trigonal Cu2InGaO4 in P-3m1, No. 164
functional: PW91
mean electron effective mass: 0.45 m_e

tetragonal CsCd4As3 in P4/mmm, No. 123
functional: DFT-PBE
lattice constant a: 4.582 Å
lattice constant c: 11.04 Å
density: 5.785 g/cm³
mean distance to the nearest neighbour: 2.912 Å
observed: a = 4.499, c = 10.787 Å (200 K, diffraction)

VTe2, sheet, +2.25% uniaxial strain in its plane, at right angles to a shortest lattice vector
functional: DFT (LDA)
net magnetic moment: 0.21 μB/atom

rhombohedral Pb3P2O8, (11-20) plane strained biaxially by +1%
functional: rev-vdW-DF2
volume: 13.7 Å³/atom
observed: unstrained Pb3P2O8 (C2/c): volume 13.90 Å³/atom (298 K, diffraction)

Hf3ZrO8 in Pmm2, +3% uniaxial strain along [010], other dimensions held
functional: DFT-PBE
remark: doubtful
energy relative to the unstrained cell: 10.18 meV/atom

monoclinic Ge5Si2C3 in Cm, No. 8
functional: PET-MAD-S 1.6 (machine-learned potential)
lowest optical phonon at the zone centre (negative if imaginary): -71.34 cm⁻¹

rhombohedral YScIn2N4 in R-3m, No. 166, ordered R-3m structure with 33% unlike-atom pairs
functional: DFT (r2SCAN)
mean electron effective mass: 0.43 m_e

BaCaNb2O6 in P4/mmm, at 10 GPa
functional: rev-vdW-DF2
calculated band gap: 0.00 eV